| Compound | Symmetry | Method | Atomic volume [A^3/atom] | expt. |
|---|---|---|---|---|
| S (sulfur) | P3121, trigonal | PET-OMat-S (machine-learned potential) | 34.5 | S (Fddd): volume = 26.15 Å³/atom (293 K, diffraction) |